When RbFeZn3F9 (P-6c2) is calculated with PBE+U, the max. atomic spin moment ms is 3.790 Bohr magnetons.

We ran PBEsol on CrGaB2O6 (R-3) (+2.25% uniaxial strain along [0001]) and found that its max. atomic spin moment ms is 2.811 Bohr magnetons, its E_MCA (positive: easy axis, negative: easy plane) is -0.010 meV atom⁻¹, its MAE density (easy axis if positive) is -0.181 MJ/m³, its μ_orb of the most magnetic element is -0.031 Bohr magnetons, its strain energy is 2.731 meV atom⁻¹ and its σ (uniaxial, tension positive) is 4.758 GPa.

When β1-K2UF6 is calculated with HSE06, the max. atomic spin moment ms is 1.966 Bohr magnetons.

We ran TPSS on MnCl3 (R-3) and found that its max. atomic spin moment ms is 3.756 Bohr magnetons.

We ran HSE06 on CrPt2In (P4/mmm) (-2.4% biaxial strain in the (001) plane) (remark: doubtful: the run may have ended in a false, metastable or unconverged electronic or spin state) and found that its max. atomic spin moment ms is 3.785 Bohr magnetons.

When AcMnTeO6 (P-31m) is calculated with BEEF-vdW (remark: not the ground state), the max. atomic spin moment ms is 2.870 Bohr magnetons and the ΔE relative to the P312 configuration is 116.4 meV atom⁻¹.

When MoSbF6 (P-3) is calculated with LDA (remark: not the ground state), the max. atomic spin moment ms is 2.248 Bohr magnetons.

When Sc2CoCrO6 (R-3) is calculated with HSE06, the max. atomic spin moment ms is 2.436 Bohr magnetons.

When MgVO3 (Cmcm) is calculated with DSH, the max. atomic spin moment ms is 1.073 Bohr magnetons and the median of the optical transition energies is 13.60 eV.

We ran M06-SX on wolframite-type NiMoO4 (+1.6% uniaxial strain parallel to [010]) and found that its max. atomic spin moment ms is 1.769 Bohr magnetons. In experiments on unstrained NiMoO4 (C2/m), the ordered moment is 1.45 μB (for Ni, 1.5 K, neutron powder diffraction).

We ran LDA on C6H14Cl4CoP2 (P21/c) and found that its max. atomic spin moment ms is 2.469 Bohr magnetons.

We ran WC on HfCrRuAl (F-43m) (under biaxial strain of +1.6% in the (111) plane) and found that its max. atomic spin moment ms is 2.797 Bohr magnetons.

When MoF3 (Pm-3m) is calculated with HSE06, the max. atomic spin moment ms is 2.624 Bohr magnetons. Measurements on MoF3 (distorted ReO3 type, R-3c) find an ordered moment of 3 μB (for Mo).

When BaNiTe2O8 (R-3) (parallel spin alignment) is calculated with PBEsol0, the max. atomic spin moment ms is 1.679 Bohr magnetons.

We ran mBEEF on MnC18N5H16O4 (P-1) (+4.5% uniaxial strain parallel to [001]) and found that its max. atomic spin moment ms is 3.673 Bohr magnetons.

We ran HSE06 on LiZrCoSi (P4/nmm) and found that its max. atomic spin moment ms is 1.480 Bohr magnetons.